Computed values

Within MACE-MPA-0 (machine-learned potential), Sr2BiSbO6 in R-3 is found to have a bulk modulus of 117 GPa.
Within HSE, LiNiYSi2 in #119 is found to have a bulk modulus of 103 GPa.
Within PET-OMAD-S (machine-learned potential), hexagonal GaInO3 in #194 is found to have a bulk modulus of 179 GPa.
tetragonal PtO was studied in PET-OMAD-S (machine-learned potential), where its bulk modulus equals 202 GPa.
ordered In0.5Al0.5Se in #140 was studied in HSE, where its bulk modulus equals 31 GPa.
InLa2Si in #38 was studied in GGA-PBEsol, where its bulk modulus equals 59 GPa.
ordered CdAs0.5P1.5 in #5 was studied in GGA-PBEsol, where its bulk modulus equals 51 GPa.
Within PET-OMAD-S (machine-learned potential), YAgAu2 in P4/mmm is found to have a bulk modulus of 100 GPa.
Within GGA-PBEsol, Sn2PbBa3O9 in #164 is found to have a bulk modulus of 137 GPa.
Al5AgNi4 in #123 was studied in GGA-PBEsol, where its bulk modulus equals 154 GPa.
Within PET-MAD-S 1.6 (machine-learned potential), HfNb2C2 in Immm is found to have a bulk modulus of 187 GPa.
Within PET-MAD-S 1.6 (machine-learned potential), Pb5Sn3Ir4 in #215 is found to have a bulk modulus of 91 GPa.
When NaN3 (C2/m) is measured, the bulk modulus is 17.56 GPa (equation of state). NaN3 in #140 was studied in PET-MAD-S 1.6 (machine-learned potential), where its bulk modulus equals 32 GPa.
Within r²SCAN, TiGeO4 in #65 is found to have a bulk modulus of 240 GPa.
Within PET-MAD-S 1.6 (machine-learned potential), RbSnGaF6 in P1 (remark: doubtful) is found to have a bulk modulus of 23 GPa.
Within GGA-PBEsol, HfSiP2 in #6 is found to have a bulk modulus of 130 GPa.
Pt2InTe3 in #164 was studied in GGA-PBEsol, where its bulk modulus equals 73 GPa.
ordered Mg0.5Cd0.5Se0.75S0.25 in #25 was studied in PET-OMat-S (machine-learned potential), where its bulk modulus equals 63 GPa.
YIn3Sb2S6 in #8 was studied in MACE-MPA-0 (machine-learned potential), where its bulk modulus equals 33 GPa.
ordered CsLiSe0.5Te0.5 in #99 was studied in PET-OMAD-S (machine-learned potential), where its bulk modulus equals 18 GPa.
In5NP2As2 in #160 was studied in GGA-PBEsol, where its bulk modulus equals 66 GPa.
Within PET-OMat-S (machine-learned potential), ordered InP0.4As0.4Sb0.2 in #119 is found to have a bulk modulus of 48 GPa.
Within PET-MAD-S 1.6+D3(BJ) (machine-learned potential), RuHfIBr5 in #8 is found to have a bulk modulus of 17 GPa.
ordered BaSe0.5S0.25Te0.25 in #47 was studied in GGA-PBEsol, where its bulk modulus equals 39 GPa.